Simulation summary

According to PET-OMat-S (machine-learned potential), trigonal Ag1 Li3 Lu4 S8 (space group #164) (remark: without LO-TO splitting) has a maximum zone-center phonon frequency (no LO-TO splitting) of 327 cm-1.
According to PBEsol, TiRh3 (space group P63/mmc) has a ΔHf of -0.62 eV per atom.
At the EAM (force field) level, tetragonal Ti1 W8 (space group #139) (remark: without LO-TO splitting) shows a maximum zone-center phonon frequency (no LO-TO splitting) of 284 cm-1.
At the rVV10 level, tetragonal C1 Te2 (space group #136) (at 2 GPa) shows a V/N of 30.5 A^3/atom.
At the PBEsol level, tetragonal Co11 Ni1 Ru2 Zn2 (space group #139) (+1% biaxial strain in the (001) plane) shows a net magnetization of 0.78 μB/atom.
At the PBEsol+DMFT level, monoclinic Au2 Ga2 Ni3 (space group #12) (on the lattice of Pd3Au2Ga2) shows a largest paramagnetic-state d-shell local moment at long times of 0.135 μB, a largest instantaneous d-shell magnetic moment of 1.009 μB and a quasiparticle mass renormalisation of 1.434.
In the lab, Te1 Zr1 (P-6m2) shows a volume of 23.63 Å³/atom (diffraction). At the r²SCAN level, hexagonal Te1 Zr1 (space group #186) shows a V/N of 28.8 A^3/atom.
At the HSE06 level, tetragonal Ba1 O12 Sn4 Sr1 Ti2 (space group #107) shows a calculated bandgap of 2.40 eV.
At the PET-OMAD-S+D3(BJ) (machine-learned potential) level, YAlCl6 (space group C2) shows a V/N of 24.6 A^3/atom.
At the r²SCAN level, Ga6AlP3As4 (space group Imm2) shows a hole effective mass mh* harmonically averaged over directions of 0.190 mₑ.
At the BEEF-vdW level, hexagonal O1 Sc2 Ti1 (space group #194) (+2% biaxial strain in the (0001) plane) shows a V/N of 16.6 A^3/atom.
According to PBEsol, ZnTa4In5 (space group P4/mmm) has an average DOS within approximately ±0.2 eV of the Fermi level of 0.563 states/eV per atom.
At the SevenNet-l3i5+D3(BJ) (machine-learned potential) level, monoclinic As1 Ca1 Zn1 (space group #12) shows a compression modulus of 53 GPa.
According to HSE06, orthorhombic Cr1 Hf2 N4 Ti1 (space group #65) (remark: doubtful) has a largest on-site spin moment of 2.682 μB.
According to SOGGA11, triclinic C4H5N3Te (space group #2) (remark: doubtful: it includes the strain energy of another functional's geometry) has a ΔHf of 0.19 eV per atom.
At the PET-OMat-S (machine-learned potential) level, tetragonal Nb1 Ni2 (space group #139) shows a lowest Γ-point phonon frequency excluding acoustic modes (imaginary reported as negative) of 182.1 cm-1.
According to r²SCAN, tetragonal Cd2 Te5 Zn3 (space group #119) has a cell length a of 4.434 angstrom, a c-axis length of 31.66 angstrom, a density of 5.651 g/cm³ and an average nearest-neighbour interatomic distance of 2.694 angstrom.
At the PBEsol level, GeSi2 (space group P3m1) shows a density of 3.419 g/cm³, an average nearest-neighbour interatomic distance of 2.368 angstrom, a cell length a of 3.894 angstrom, a c-axis length of 19.06 angstrom and a mean distance between the germanium site and the 4 closest atoms of 2.398 angstrom.
According to rVV10, C6H12N2S4Sn (space group C2/c) has a ΔHf of -0.17 eV per atom.
At the RS-DDH level, monoclinic C2H9N4O4P (space group #9) shows a calculated direct gap Eg,dir of 8.633 eV.
At the HSE06 level, cubic Ag1 Mg2 Ni1 (space group #225) shows a ΔHf of -0.14 eV per atom.
According to r²SCAN, trigonal C5 Nb1 Si3 Ta1 (space group #156) (-1% uniaxial strain along [1-100]) has a calculated bandgap of 0.00 eV.
According to HISS, orthorhombic Ge1 Ir4 Si1 (space group #31) (+5.4% shear strain between [100] and [001]) has an average DOS within approximately ±0.4 eV of the Fermi level of 0.298 states/eV per atom, an E(ε) − E(0) of 16.59 meV atom⁻¹ and a shear stress component of 7.149 GPa.
At the HSE06 level, trigonal Cd7 Hg1 S6 Se2 (space group #156) shows a ΔHf of -0.68 eV per atom.
Experiment gives unstrained CaTiO3 (I4/mcm) a volume of 11.76 Å³/atom (298 K, diffraction). At the HSE06 level, tetragonal CaTiO3 (space group #140) (-2.25% uniaxial strain along [001]) shows a V/N of 11.1 A^3/atom.
At the rev-vdW-DF2 level, monoclinic Cr1 Ga1 Se3 (space group #11) (spins ferromagnetic) (remark: doubtful) shows a hole effective mass mh* harmonically averaged over directions of 0.732 mₑ.
At the BEEF-vdW level, tetragonal Co1 Fe1 Sc4 (space group #123) shows a reflectance R at λ = 589 nm of 51.12 %, a 589 nm refractive index of 3.133, an extinction coefficient at 589 nm of 2.925, a 193 nm refractive index of 0.814 and an extinction coefficient at 193 nm of 1.745.
At the r2SCAN+D3(BJ) level, monoclinic S1 Se7 Ti1 V3 (space group #6) shows a net magnetization of 0.26 μB/atom.
At the PBEsol+D3(BJ) level, trigonal S2 Se1 Te1 Zn4 (space group #156) shows a calculated direct gap Eg,dir of 0.202 eV.
At the r²SCAN level, Cu2HfZr2S8 (space group C2/m) shows an average DOS within approximately ±0.4 eV of the Fermi level of 0.370 states/eV per atom.
At the PBEsol level, hexagonal B4 Ba1 Nb1 (space group #191) (on the lattice of CaNbB4) shows an average nearest-neighbour interatomic distance of 2.054 angstrom and a mean distance between the barium site and the 12 closest atoms of 2.830 angstrom.
According to DD-r2SCANH, monoclinic C4H9NO4Se (space group #7) (+0.8% biaxial strain in the (001) plane) has a calculated bandgap of 7.27 eV.